PBEsol gives ordered NiGe0.5Si0.5(010) [Pmc21] (slab thickness = 11.3 Å) a work function of 4.45 eV.
PBEsol gives WReO6 [Cmmm] a density of states within about 0.4 eV of the Fermi level of 0.215 states/eV per atom.
PBE predicts that a neutral oxygen interstitial in MgZnAl4O8 [F-43m] (vs. pure elements, 28 atoms/cell) has a defect formation energy of 2.57 eV.
r2SCAN predicts that the (001) surface of CoFe [Imma] (11.9 Å film) has a work function of 4.91 eV.
SevenNet-0 (machine-learned potential) gives Bi4Te2Se [R-3m] a shear modulus (Hill average) of 7.74 GPa, a Young's modulus (Hill average) of 21.02 GPa, an elastic constant C11 of 45.46 GPa, an elastic constant C12 of 19.35 GPa, an elastic constant C13 of 18.78 GPa and an elastic constant C33 of 26.44 GPa.
PBEsol gives Au2O3 [Fdd2] a lattice constant a of 10.47 Å, a lattice constant b of 12.83 Å, a lattice constant c of 3.921 Å, a density of 11.14 g/cm³, a mean distance to the nearest neighbour of 1.982 Å and a shortest distance between two atoms of 1.962 Å. As measured, Au2O3 (Fdd2) has a = 10.52, b = 12.827, c = 3.838 Å (diffraction, on the paper's own axes) and a density of 10.61 g/cm³.
PBEsol predicts that LaYSc2O6(010) [Cm] (slab thickness = 6.9 Å) has an ionization energy of 4.50 eV.
PBE predicts that the (11-20) surface of WMoN2 [P3m1] (7.4 Å film) has a work function of 4.18 eV.
PBEsol gives an isolated sheet of ZrSnTe4 a density of states within about 0.4 eV of the Fermi level of 0.449 states/eV per atom.
PBE+D3(BJ) predicts that a tin-on-hafnium substitution (site 1 of 3) in Hf3SSe5 [P3m1] (substituted fraction x = 1/12) has a substitution energy of 3.56 eV.
r2SCAN+rVV10 predicts that In(001) [I-43d] (slab thickness = 9.0 Å) (remark: doubtful: it includes the strain energy of another functional's geometry) has a surface energy of 0.62 J/m2. When In (I4/mmm) is measured, the mean surface energy is 0.63 J/m² (generally measured just below the melting point).
PBE gives NiPtPdAu [Cm] a density of 15.29 g/cm³, a mean distance to the nearest neighbour of 2.679 Å, a lattice constant a of 5.495 Å, a lattice constant b of 9.178 Å, a lattice constant c of 5.480 Å and a β of the conventional cell of 118.9 °.
PBEsol predicts that beta-Sn has a lattice constant a of 5.825 Å, a lattice constant c of 3.167 Å, a density of 7.337 g/cm³, a mean distance to the nearest neighbour of 3.018 Å and a shortest distance between two atoms of 3.018 Å. Experiment gives it a = 5.832, c = 3.182 Å (β (tetragonal)) and a density of 7.28 g/cm³ (white tin, 293 K).
r2SCAN+D3(BJ) predicts that B2 CeTe(110) (slab thickness = 10.6 Å) (remark: doubtful) has a work function of 2.76 eV.
PBEsol gives a magnesium-on-antimony substitution (site 4 of 4) in a sheet of Sb4AsTe4Br (25% Mg-doped) (remark: doubtful) a work function of 5.25 eV.
AM05 predicts that HfMoN2(11-20) [P-6m2] (slab thickness = 8.8 Å) (remark: doubtful: it includes the strain energy of another functional's geometry) has a surface energy of 2.30 J/m2.
PBE gives a neutral Sc vacancy in rock-salt ScS [Fm-3m] (32-atom cell) a density of states within about 0.4 eV of the Fermi level of 0.505 states/eV per atom.
PBEsol gives the (110) surface of CoNiSi4 [I41/amd] (5.7 Å film) a surface energy of 1.86 J/m2.
LDA predicts that α-quartz GeO2(0001) [P3121] (slab thickness = 7.6 Å) has an electron affinity of 5.79 eV.
PBE predicts that RuCuAl4(100) [I422] (slab thickness = 9.0 Å) has a work function of 4.29 eV.
PBE gives the (100) surface of ZrVSi [P4/nmm] (5.5 Å film) a surface energy of 2.46 J/m2.
PW91 predicts that ZnTiO3 [C2/m] (remark: doubtful) has a mean electron mass of 0.92 m_e.
PBEsol gives ordered CuIn0.5Al1.5(110) [Fmm2] (slab thickness = 6.5 Å) a work function of 4.45 eV.
PBEsol predicts that a selenium-on-tellurium substitution in wurtzite MgTe (substituted fraction x = 1/18) has a lattice constant a of 4.543 Å, a lattice constant c of 7.376 Å, a mean distance from the doped site to its 4 nearest neighbours of 2.610 Å and a change in volume per atom of -1.340 %.
r2SCAN+D4 gives Bi2O2Se(101) [I4/mmm] (slab thickness = 3.7 Å) a calculated band gap of 1.98 eV.
MACE-MPA-0 (machine-learned potential) predicts that ordered Sn0.5Ge0.5O2(100) [Pmn21] (slab thickness = 7.7 Å) has a surface energy of 1.65 J/m2.
PBEsol predicts that a silicon-on-indium substitution (site 1 of 2) in ordered In0.75Ga0.25Te [P-1] (substituted fraction x = 1/12) has a density of states within about 0.4 eV of the Fermi level of 0.413 states/eV per atom.
PET-MAD-S 1.6 (machine-learned potential) predicts that C40 TaSi2 [P6222] has a volume of 14.2 Å³/atom. Measurements on it find a volume of 14.47 Å³/atom (diffraction).
HSE06 gives B2NP(11-20) [P3m1] (slab thickness = 5.8 Å) an ionization energy of 5.72 eV.
HSEsol gives ordered Ga0.5Al0.5As(11-20) [P3m1] (slab thickness = 10.0 Å) an ionization energy of 5.75 eV.
PBE gives baddeleyite-type TiO2(001) [P21/c] (slab thickness = 7.4 Å) (remark: doubtful: it includes the strain energy of another functional's geometry) a surface energy of 0.55 J/m2. In the lab, TiO2 (rutile, P42/mnm) shows a mean surface energy of 2.2 J/m² (anhydrous surface).
PBE predicts that In3Al2GaN6 [C2/m] has a hole mass (harmonic mean over directions) of 0.593 m_e, a shear modulus (Hill average) of 111.3 GPa, a Young's modulus (Hill average) of 279.7 GPa, a highest zone-centre vibration of the computed cell of 574.3 cm⁻¹ and an energy of mixing from InAlN2 and InGaN2 in the R-3m structure of 4.182 meV/atom.